{"compound": "Bi6S2SeTe6", "system": "two-dimensional (2D) nanosheet", "method": "PET-OMAD-S (machine-learned potential)", "remark": "doubtful: the cell and its end members may not have kept one structure", "energy of mixing from Bi2Te2Se and Bi2Te2S as such sheets [meV/atom]": 2.002}
{"compound": "stishovite (SiO2)", "space_group": "P42/mnm", "system": "(110) surface, 11.9 Å film", "observed": "SiO2 (amorphous): ionisation energy = 9.4 eV", "method": "PBEsol", "ionization potential [eV]": 7.99}
{"compound": "rutile hafnium oxide(1 0 0) slab", "space_group": "P42/mnm", "system": "thickness t = 12.0 Å", "method": "r2SCAN", "ionization potential [eV]": 8.06}
{"compound": "GeSb2Se2Te2", "system": "neutral vacant tellurium site (Va_Te) (3-fold site) in a sheet, simulation box of 28 atoms", "method": "HSE06@PBE", "theoretical widest gap near the Fermi level [eV]": 0.858, "theoretical gap between filled and empty levels [eV]": 0.858}
{"compound": "AgAu4CuSn6", "space_group": "P3m1", "method": "PBEsol", "formation energy [eV per atom]": -0.17}
{"compound": "B6Co21Mn2", "space_group": "Fm-3m", "system": "neutral manganese self-interstitial (Mn_i), simulation box of 29 atoms", "method": "PBEsol", "largest shift of a host atom [Å]": 0.100}
{"compound": "aluminum arsenide", "system": "(110)-oriented slab, t ≈ 10 Å, outermost As atoms replaced with Sb", "method": "HSE06+D3(BJ)", "ionization potential [eV]": 5.19}
{"compound": "NiB", "space_group": "Cmcm", "system": "(001) surface, 7.4 Å film", "method": "PBE", "work function [eV]": 5.10}
{"compound": "gamma-CuTi", "observed": "volume = 14.22 Å³/atom (diffraction)", "method": "PBEsol", "volume [Å³ per atom]": 13.8}
{"compound": "C2SiZr(11-20) slab", "space_group": "P63mc", "system": "thickness t = 4.9 Å", "method": "PBE", "work function [eV]": 3.47}
{"compound": "O4SnV", "space_group": "I41md", "method": "r2SCAN", "remark": "doubtful: it includes the strain energy of another functional's geometry", "energy of mixing from VO2 and SnO2 in the P42/mnm structure [meV/atom]": 51.88}
{"compound": "HfN2Zr(1 1 0) slab", "space_group": "P4/mmm", "system": "thickness t = 4.5 Å", "method": "PBE", "work function [eV]": 2.63}